Calculated properties

Compound, Symmetry, Case, Functional, Remark, Result, expt.
Lu₈AsPS₄, "Amm2, #38", same cell size and shape as Sc₈AsPS₄, vdW-DF-C09, -, density of states within about 0.4 eV of the Fermi level 0.462 states/eV per atom, -
HfTiCoSi₂, "I4̄m2, #119", -, LDA, -, lowest optical phonon at the zone centre (negative if imaginary) -64.37 cm⁻¹, -
CuPt-ordered InAs₀.₅Sb₀.₅, -, pressurized to 6 GPa, PBEsol, -, volume 28.5 Å³ per atom, -
WGeO₄, "P4/mmm, #123", -, r2SCAN, -, volume 9.6 Å³ per atom, -
SiCl₃, "R3̄, #148", -, rev-vdW-DF2, -, shear modulus (Hill average) 4.51 GPa; Young's modulus (Hill average) 11.42 GPa; elastic constant C11 17.86 GPa; elastic constant C12 4.44 GPa; elastic constant C13 2.03 GPa, -
MgHg₄S₂Se₃, "R3m, #160", -, BEEF-vdW, -, volume 29.2 Å³ per atom, -
Zr₃Ni₃Ge₂Si, "P6̄2m, #189", -, r²SCAN+rVV10, -, formation energy -0.82 eV per atom, -
Ni₈In, "I4/mmm, #139", magnetic moments reversed on every other (001) plane, r2SCAN, -, density 9.465 g/cm³; mean distance to the nearest neighbour 2.420 Å, -
Ni₃AgIn₄, "Im3̄m, #229", -, PBEsol, -, volume 16.0 Å³ per atom, -
Mo₃InC₂, "P6₃/mmc, #194", -, PET-OMat-S (machine-learned potential), -, formation energy -0.01 eV per atom, -
NbW₅Mo, "Fmm2, #42", +1.5% equibiaxial strain in (001), HSE03, -, density of states within about 0.2 eV of the Fermi level 0.357 states/eV per atom, -
Ti₂Ni₂SiGe, "P2₁/m, #11", pressurized to 8 GPa, PET-OMat-S (machine-learned potential), -, volume 13.0 Å³ per atom, -
Mg₂Lu₂Pt₃, "R3̄m, #166", -, PET-OMat-S (machine-learned potential), -, elastic constant C44 31.20 GPa; Poisson's ratio (Hill average) 0.344; longitudinal speed of sound in a polycrystal 3.446 km/s; transverse speed of sound in a polycrystal 1.681 km/s; elastic Debye temperature 206.2 K, -
Cs₂Sb₂TeSe₃, "P1, #1", -, r2SCAN, -, electron effective mass 0.65 electron masses, -
Pt₄Pd₄Ga, "I4/mmm, #139", -, PBEsol, -, formation energy -0.24 eV per atom, -
UBi₂O₆, "P3̄m1, #164", +2% equibiaxial strain in (0001), PBEsol, -, theoretical band gap 1.38 eV, -
Cd₂Zn₃SeSTe₃, "Cm, #8", Cm atomic arrangement with 67% mixed pairs, r2SCAN, -, theoretical band gap 0.58 eV, -
FeInO₄, "P2₁/c, #14", -, PBEsol, -, formation energy -1.24 eV per atom, -
LiTlO, "C2/m, #12", -, rVV10, -, volume 17.1 Å³ per atom, -
C₄H₁₆B₅NO₁₁, "P1, #1", "+1.5% (001) biaxial strain, out-of-plane dimension fixed", HSE12, -, theoretical band gap 7.70 eV, -
Sn₃S₄Te₂, "P3m1, #156", +2% equibiaxial strain in (0001), LDA, -, theoretical band gap 0.00 eV, -
Hf₄Co₂Cu, "R3̄m, #166", under uniaxial strain of -1.2% in the [0001] direction, PBEsol, -, volume 17.0 Å³ per atom, -
C14H8N2, P21, at 3 GPa, r²SCAN+D3(BJ), doubtful: this method may have relaxed the cell to another structure than the given one, volume 8.8 Å³ per atom, "C14H8N2 (P21) at ambient pressure: volume = 10.79 Å³/atom (173 K, diffraction)"
BaNbS₃, "Pm3̄m, #221", +1% equibiaxial strain in (001), MS-PBEl, -, volume 23.7 Å³ per atom, -
Ga3AlN4, Cm, -, LAK, -, theoretical band gap 3.11 eV, "Al0.25Ga0.75N (alloy, amorphous): optical gap = 4.1 eV (film, from transmission cutoff near 300 nm, UV-visible transmission)"
V₂Re₇, "P3̄m1, #164", -1.6% equibiaxial strain in (0001), HSE06, -, theoretical band gap 0.00 eV, -
LiNbIrTl, "F4̄3m, #216", -, PBEsol, -, hole mass (harmonic mean over directions) 0.266 m_e; shear modulus (Hill average) 59.40 GPa; Young's modulus (Hill average) 159.3 GPa; elastic constant C11 213.9 GPa; elastic constant C12 143.3 GPa, -
NiTi2Ge2, C2/m, -, SevenNet-l3i5 (machine-learned potential), -, lowest optical phonon at the zone centre (negative if imaginary) 76.49 cm⁻¹, -
Ba₄Pd₄Li₃AgZn₄, "R3m, #160", -, BEEF-vdW, -, density of states within about 0.4 eV of the Fermi level 0.529 states/eV per atom, -
CdGeMg2O4, Pmm2, on the lattice of CdSnMg2O4, HSE06+BSE, -, binding energy of the lowest direct exciton 0.510 eV; energy of the lowest bright exciton 1.636 eV; onset of strong absorption (10 per μm) 1.545 eV, -
P8O9, R-3m, -, r²SCAN+D3(BJ), -, volume 12.6 Å³ per atom, -
Mg₆SeS₂Te₃, "P31m, #157", -, r²SCAN0, -, theoretical smallest direct gap 3.460 eV, -